Simulation summary

crystal; space group; system; theory; remark; result; experimental value
W2TiGeSi5; I4mm; ε_biax = +3% in the (001) plane, all other strains zero; r2SCAN+rVV10; -; density of states within about 0.2 eV of the Fermi level 0.241 states/eV per atom; -
PtAgCuAl; Pmmm; ε_[010] = -1.6%, uniaxial; SevenNet-l3i5 (machine-learned potential); -; volume 14.7 Å³ per atom; -
MnFeCo6; P4/mmm; -2.4% strain along [110], no Poisson relaxation; MEAM (force field); -; "energy relative to the unstrained cell 7.041 meV/atom; uniaxial stress, positive in tension -8.668 GPa"; -
YIn4N5; I4/m; +1.5% biaxial strain in the (001) plane; r2SCAN; -; "hole mass (harmonic mean over directions) 0.559 m_e; energy relative to the unstrained cell 5.241 meV/atom; mean in-plane stress, positive in tension 4.351 GPa"; -
LaPt5; P6/mmm; sheared by +1.8% between the [1-100] and [11-20] axes; PBE+SOC; doubtful; density of states within about 0.2 eV of the Fermi level 0.716 states/eV per atom; -
FeAg; R-3m; +1.6% equibiaxial strain in (10-10); WC; -; magnetic moment 1.42 μB per atom; -
ScInN2; P4/mmm; -; PBEsol; doubtful; static dielectric constant 62.4; -
ScGa2AlO6; R3; -; r2SCAN+rVV10; -; electron effective mass 0.36 electron masses; -
InGa5P6; P3m1; sheared by +5.4% between the [1-100] and [11-20] axes; r2SCAN; -; "hole mass (harmonic mean over directions) 0.342 m_e; energy relative to the unstrained cell 10.12 meV/atom; shear stress 2.826 GPa"; -
ordered Sn0.75Ge0.25O2; Cmmm; -; PBE+D3(BJ); -; computed band gap 0.74 eV; -
Ba2Sn3; Immm; -; PET-OMat-S (machine-learned potential); -; volume 36.9 Å³ per atom; -
ordered MoS1.25Se0.75; P3m1; +1.2% equibiaxial strain in (0001); SCAN; -; computed band gap 0.38 eV; -
ordered PbHf0.5Zr0.5O3; P4/mmm; -; rSCAN; doubtful; electron effective mass 0.29 electron masses; -
Si2CGe; P-4m2; -; PBEsol; -; volume 14.9 Å³ per atom; -
Cu2O; Pn-3m; +3% uniaxial strain along [111], other dimensions held; PBEsol; without LO-TO splitting; highest zone-center phonon 632 cm⁻¹; unstrained Cu2O (cuprite, Pn-3m): highest zone-centre phonon 605 cm⁻¹ (single crystal, infrared reflectance with Kramers-Kronig transformation)
MgGeN2; R3m; -; SCAN; -; volume 12.0 Å³ per atom; -